DFT results

formula & symmetry & system & functional & remark & result & experimental value \\
\hline
FeB-type titanium monosilicide & Pnma & (100) slab, 12.9 Å thick film & DFT-LDA & doubtful: it includes the strain energy of another functional's geometry & surface energy γ 2.81 J/m^2 & - \\
stishovite (silica) & - & (001) slab, 5.4 Å thick film & GGA-PBEsol & - & valence band maximum below the vacuum level 7.95 eV & SiO2 (amorphous): ionisation energy 9.4 eV \\
copper gallium sulfide (CuGaS$_2$) & P3m1 & (11-20) slab, 3.8 Å thick film & GGA-PBE & - & average nearest-neighbour interatomic distance 2.216 Å; film thickness (nucleus to nucleus) 2.578 Å; minimum interatomic distance 2.192 Å & - \\
Al$_2$TaNbN$_4$O$_2$ & P1 & C dopant on a N site (site 3 of 4), 1 of 12 replaced & GGA-PBE & - & net spin magnetisation per cell 1 μ_B; largest atomic spin magnetic moment 0.295 μ_B & - \\
FeCoNi & P2/m & - & GGA-PBE & - & magnetization M 1.67 μB/atom & Fe0.3333Co0.3333Ni0.3333 (alloy, Fm-3m): saturation moment per atom 1.7 μB (5 K, SQUID magnetometry) \\
K$_2$NaCoF$_6$ & F-43m & - & MS2 & - & magnetization M 0.40 μB/atom & - \\
NaCl-type tin selenide & - & - & HSE03 & doubtful: the gap is so narrow that the bands may be crossed or inverted & theoretical lowest direct bandgap 0.028 eV & SnSe (orthorhombic (GeS-type, Pnma)): smallest direct gap 1.07 eV (single crystal, 20 K, photoreflectance) \\
NaCdP & P6$_3$mc & neutral P interstitial, relative to the pure elements, supercell of 24 atoms & r²SCAN & - & ΔE$_f$ 1.11 eV & - \\
WSSe & P-3m1 & sheet, number of layers: 4 & HSE06@PBE & - & theoretical lowest direct bandgap 2.260 eV & WSSe (alloy, P63/mmc): optical gap 1.77 eV (1 layer, micro-photoluminescence peak) \\
PbGe$_2$Si$_3$C$_6$ & P31m & - & GGA-PBEsol & - & ρ 5.893 g/cm3; average nearest-neighbour interatomic distance 1.933 Å; lattice parameter a 5.583 Å; unit cell dimension c 5.312 Å; average distance d$_{avg}$ from Ge to the 4 nearest atoms 1.949 Å; average distance d$_{avg}$ from Pb to the 4 nearest atoms 2.210 Å & - \\
TaCuAl10 & P-1 & neutral C interstitial, 36-atom cell, from the pure elements & r²SCAN & doubtful: it includes the strain energy of another functional's geometry & ΔE$_f$ 0.96 eV & - \\
L12 Pt3Fe & Pm-3m & - & vdW-DF-cx & not the ground state; doubtful: it includes the strain energy of another functional's geometry & formation energy -0.18 eV/atom & formation enthalpy -82.78 kJ/mol (high-temperature direct synthesis calorimetry) \\
WMoS2Se2 & - & Bi substituting for Se (next to 1 Mo and 2 W) in a sheet, 1 in 12 & GGA-PBE & - & net spin magnetisation per cell 1 μ_B; largest atomic spin magnetic moment 0.123 μ_B & - \\
HfMo$_2$ & Fd-3m & Zr dopant on a Hf site, 1 of 8 replaced & GGA-PBEsol & - & lattice parameter a 7.494 Å; mean dopant-site bond length (CN = 16) 3.146 Å; change in average atomic volume 0.221 % & - \\
YLuSi$_2$O$_7$ & C2 & N dopant on an O site (site 3 of 4), 4.76% N-doped & GGA-PBE & - & net spin magnetisation per cell 1 μ_B; largest atomic spin magnetic moment 0.488 μ_B & - \\
Na$_2$Sr$_6$BiSbO$_{12}$ & R-3 & - & GGA-PBE & - & atomic volume 15.4 Å3/atom & - \\